crystal; symmetry; case; method; formation enthalpy [eV/atom]; lab value
CrIr3; P6_3/mmc; -; r²SCAN; -0.22; -
AgCdGaTe3; Cm; -; HSEsol; -0.40; -
V19Te16; Pm; -; r²SCAN+rVV10; -0.54; -
WO(CO4); P4/n; without spin polarization; r²SCAN+U+rVV10; -1.69; -
PtV2O6; C2/c; -; r²SCAN; -2.02; -
EuGe2-type SrGe2; -; -; r²SCAN+rVV10; -0.59; -
LaBeB5; P4mm; -; r²SCAN; -0.43; -
Ni3Ga2Al; P1; -; r²SCAN; -0.48; -
MgRu30Zn4Si; P-1; -; r²SCAN; -0.02; -
HfPtGe; P6_3mc; -; r²SCAN; -0.98; -
2H-VSe2; -; -; r²SCAN+rVV10; -0.85; -
SmPd2Al3; P6/mmm; -; r²SCAN; -0.90; -
HfNi; Pmma; -; r²SCAN; -0.43; HfNi (Cmcm): formation enthalpy -96.6 kJ/mol (298 K, direct synthesis calorimetry)
TiPd2; I4/mmm; -; r²SCAN; -0.65; -
BaSiP2; I-42d; -; r²SCAN+rVV10; -0.86; -
Os2TiSi; Fm-3m; -; r²SCAN; -0.70; -